First-principles data

| Crystal | Space group | System | Method | Remark | Result | experimental value |
|---|---|---|---|---|---|---|
| Co4WTa | F-43m | - | DFT-PBE | - | density of states within about 0.2 eV of the Fermi level 1.633 states/eV per atom; spin polarisation near the Fermi level -15.41 %; largest spin moment on one atom 0.284 μB | - |
| Sn5Ge4Pb | R3m | - | SevenNet-l3i5 (machine-learned potential) | - | energy of formation 0.07 eV/atom | - |
| Mo2WZrN4 | P2/m | uniaxially strained by -1.5% along [010] | LAK | - | theoretical band gap 0.00 eV | - |
| ordered Cd0.5Mg0.5Te0.875Se0.125 | P3m1 | - | PET-OMat-S (machine-learned potential) | - | lowest optical phonon at the zone centre (negative if imaginary) 30.81 cm⁻¹ | - |
| ordered InTe0.5Se0.25S0.25 | P3m1 | (0001) biaxial strain, ε = +3% | PBE+D3(BJ) | - | lattice constant a 4.272 Å; lattice constant c 16.55 Å; density 5.242 g/cm³; mean distance to the nearest neighbour 2.747 Å; shortest distance from S to its first shell of neighbours 2.634 Å; longest distance from S to its first shell of neighbours 2.634 Å | - |
| RuZrBa2O6 | P4/mmm | - | DFT-PBE | - | density 6.597 g/cm³; mean distance to the nearest neighbour 2.212 Å; lattice constant a 4.143 Å; lattice constant c 8.257 Å; mean distance from the Zr site to its 6 nearest neighbours 2.088 Å | - |
| ScGe2SbTe5 | P3m1 | - | DFT (LDA) | doubtful: it includes the strain energy of another functional's geometry | energy of formation -0.42 eV/atom | - |
| RbYMo2O6 | P4/mmm | - | DFT (r2SCAN) | doubtful: it includes the strain energy of another functional's geometry | energy of formation -2.36 eV/atom | - |
| hP12-WB2 | - | - | WC | - | theoretical band gap 0.00 eV | band gap = 0 eV (metallic, no gap) |
| VNb7 | P2/m | - | PET-OMAD-S (machine-learned potential) | - | lowest optical phonon at the zone centre (negative if imaginary) 67.94 cm⁻¹ | - |
| ordered Ta0.5Nb0.5Ga3 | P4/mmm | - | PET-OMat-S (machine-learned potential) | without LO-TO splitting | top optical phonon 239 cm-1 | - |
| wurtzite GaP | - | - | DFT-PBE | - | theoretical band gap 1.28 eV | GaP (P63mc): band gap = 2.19 eV (nanostructure, film, 10 K, photoluminescence excitation) |